Calculated properties

A neutral Sb vacancy (site 1 of 4) in In6AlSb7 [I-4m2] (28-atom cell, from the pure elements) was studied in HSE06 (remark: doubtful: it includes the strain energy of another functional's geometry), where its defect formation energy equals 2.45 eV.
Within r²SCAN, a (1 1 0) slab of Mn2FePdNi2 [P4mm] (3.9 Å film) is found to have a work function φ of 4.43 eV.
Zr4SnSe5Te5 [P3m1] was studied in optB86b-vdW, where its N(E) within ~0.4 eV of EF equals 0.283 states/eV per atom.
Within BLYP, a tungsten atom occupying a niobium lattice site (W(Nb)) in δ′-niobium nitride (1 in 18) (remark: doubtful: it includes the strain energy of another functional's geometry) is found to have a substitution energy E_sub of 2.05 eV.
Within LDA, In2Sb2TeS5 [Cm] is found to have a formation energy per atom of -0.45 eV/atom.
Within HISS, a thin (0001)-oriented layer of Ru2Co5 (about 14 Å thick ({111} on the underlying cubic axes), with Cu for the outermost Ru) is found to have a work function φ of 4.39 eV.
Within PBEsol, skutterudite CeFe4As12 is found to have an a-axis length of 8.205 angstrom. As measured, CeFe4As12 (Im-3) has a = 8.296 Å (X-ray diffraction).
A (10-10) slab of YRh4Ga2Al [R-3m] (5.0 Å film) was studied in PBEsol, where its surface energy per unit area equals 1.85 J/m^2.
Within PET-OMAD-S (machine-learned potential), Se substituting for Te in BaLaTe2 [R-3m] (1 in 14) is found to have a substitution energy E_sub of -0.68 eV.
orthorhombic perovskite NaCoF3 was studied in r²SCAN (remark: not the ground state), where its volume per atom equals 11.6 Å3/atom. As measured, NaCoF3 (Pnma) has a volume of 11.83 Å³/atom (293 K, diffraction).
A selenium atom occupying a chlorine lattice site (Se(Cl)) in PbFCl-type calcium hydride chloride (1 in 16) was studied in r²SCAN, where its substitution energy E_sub equals 3.09 eV.
A thin (001)-oriented layer of Ni4S (about 10 Å thick, with Cu for the outermost Ni) was studied in PBEsol, where its N(E) within ~0.2 eV of EF equals 0.855 states/eV per atom.
Within SCAN+rVV10, a (1 0 0) slab of ordered Mg0.5Hg0.5Te [Pmn21] (6.9 Å film) is found to have a calculated direct band gap of 1.657 eV.
A platinum atom occupying an indium lattice site (Pt(In)) in TiAl3-type Pd3In (1 in 8) was studied in rev-vdW-DF2, where its N(E) within ~0.4 eV of EF equals 0.798 states/eV per atom.
A (1 0 0) slab of BaNiO2 [Cmcm] (5.6 Å film) was studied in r2SCAN+rVV10, where its calculated direct band gap equals 0.711 eV.
Within MACE-MPA-0 (machine-learned potential), a (0 1 0) slab of CoPS (cobalt phosphosulfide) [Pmn21] (13.1 Å film) is found to have a surface energy per unit area of 1.21 J/m^2.